First-principles data

Crystal  Space group  System  Theory  Remark  Result  experiment
L12 AuCu3  Pm-3m  -  PBEsol  -  volume per atom 12.8 Å³/atom  volume = 13.08 Å³/atom (diffraction)
cubic Li2NaP  Fm-3m  -  r2SCAN  -  reciprocal of the direction-averaged inverse hole effective mass 0.396 m0; VRH shear modulus G 30.17 GPa; E_Hill 72.62 GPa; stiffness matrix element C11 75.52 GPa; stiffness matrix element C12 23.46 GPa  -
tetragonal CuTe2Tl  I-42d  -  PET-OMAD-S (machine-learned potential)  -  incompressibility 45 GPa  -
trigonal HgTe2Zn  P3m1  -  PET-OMAD-S (machine-learned potential)  without LO-TO splitting  ω_max(Γ) 171 1/cm  -
Pt2Si  I4/mmm  at 8 GPa  PBE  -  density of states N(E) averaged over approximately E_F ± 0.2 eV 0.253 states/eV per atom; avg. Fermi velocity v_F 10.34 10⁵ m/s; direction-averaged Drude plasma frequency 7.196 eV; in-plane Drude plasma frequency 6.025 eV; bare c-axis plasma frequency ω_p,c 9.096 eV; (ρλ)_avg over directions 10.81 10⁻¹⁶ Ω m²  -
RuSi  P213  on the lattice of FeSi  PBEsol  -  ⟨d_NN⟩ 2.284 Å; ⟨d_NN⟩ (Ru site, 13-fold coordination) 2.521 Å  -
CsCl-type MgTl  -  -  PBE  -  volume per atom 25.0 Å³/atom  volume = 23.88 Å³/atom (diffraction)
t-O2Zr  -  at 5 GPa  PET-MAD-S 1.6 (machine-learned potential)  -  κ_l,avg (300 K) 6.591 W/(m K); lattice thermal conductivity κ_⊥ (normal to c) at room temperature 7.181 W/(m K); c-axis lattice thermal conductivity at room temperature 5.413 W/(m K); κ_l,avg (300 K, no isotope scattering) 6.622 W/(m K)  O2Zr (P42/nmc) at ambient pressure: thermal conductivity = 2.3 W/(m K) (TZP ceramic); O2Zr (tetragonal (Y-TZP), P42/nmc) at ambient pressure: thermal conductivity = 3 W/(m K) (ceramic, yttria-stabilised)
Tl3VSe4  I-43m  -  PBEsol  -  volume per atom 28.1 Å³/atom  -
tetragonal AlRu2Ta3  P4/mmm  -  MACE-MPA-0 (machine-learned potential)  -  stiffness matrix element C44 81.19 GPa; ν_VRH 0.319; longitudinal sound velocity v_l (polycrystalline) 4.723 km s⁻¹; S-wave velocity of the polycrystalline material 2.434 km s⁻¹; elastic Debye temperature θ_D 319.4 K  -
cubic F6NaSb  Fm-3m  +1.5% uniaxial strain along [111]  r2SCAN  doubtful  reciprocal of the direction-averaged inverse hole effective mass 4.845 m0  -
tetragonal AsNbSi  P4/nmm  -3.6% biaxial strain in the (001) plane, other dimensions held  PBEsol  -  c-axis resistivity–mean free path product 48.70 10⁻¹⁶ Ω m²; strain-induced change in total energy 57.70 meV/atom; mean in-plane stress σ_∥ (positive = tensile) -17.65 GPa  -
tetragonal NaPb  P4/mmm  -  PET-OMAD-S (machine-learned potential)  -  VRH shear modulus G 12.59 GPa; E_Hill 32.45 GPa; stiffness matrix element C11 48.44 GPa; stiffness matrix element C12 18.18 GPa; stiffness matrix element C13 18.07 GPa; stiffness matrix element C33 30.85 GPa  -
rhombohedral C2MoTaV  R3m  -  PBEsol  -  stiffness matrix element C33 464.9 GPa; stiffness matrix element C44 144.2 GPa; direction-averaged Drude plasma frequency 5.578 eV; in-plane Drude plasma frequency 5.274 eV; bare c-axis plasma frequency ω_p,c 6.142 eV; (ρλ)_avg over directions 7.903 10⁻¹⁶ Ω m²  -
rhombohedral BY2  R-3m  -  r2SCAN+rVV10  -  volume per atom 25.6 Å³/atom  -
cubic GeMo2Si  Fm-3m  -  PBEsol  -  volume per atom 14.3 Å³/atom  -